Calculated properties

Ga2O3 [Cmc21] by r2SCAN → V_zz(Ga) -8.91 ×10²¹ V/m², EFG asymmetry parameter η at the Ga site 0.26, size of the Ga NMR quadrupolar coupling C_Q 36.8 MHz, highest pure quadrupole resonance frequency of gallium 18.6 MHz [expt.: Ga2O3 (C2/m): quadrupole coupling 17.4 MHz (for Ga, for ⁶⁹Ga at the four-coordinate site, the larger coupling, by solid-state NMR, on a powder)]
tetragonal FeRb₄Se₄ [P4₂/nmc] by r2SCAN+rVV10 → V_zz(Rb) 2.99 ×10²¹ V/m², EFG asymmetry parameter η at the Rb site 0.25, size of the Rb NMR quadrupolar coupling C_Q 9.64 MHz, highest pure quadrupole resonance frequency of rubidium 4.87 MHz, V_zz(Fe) 1.38 ×10²¹ V/m², EFG asymmetry parameter η at the Fe site 0.00